When Ba2ZrSnO6 [Fm-3m, cubic] is calculated with r2SCAN, the computed electronic band gap is 4.77 eV. In experiments on BaZr0.5Sn0.5O3 (alloy, Pm-3m), the band gap is 4.2 eV (UV-vis diffuse reflectance at room temperature).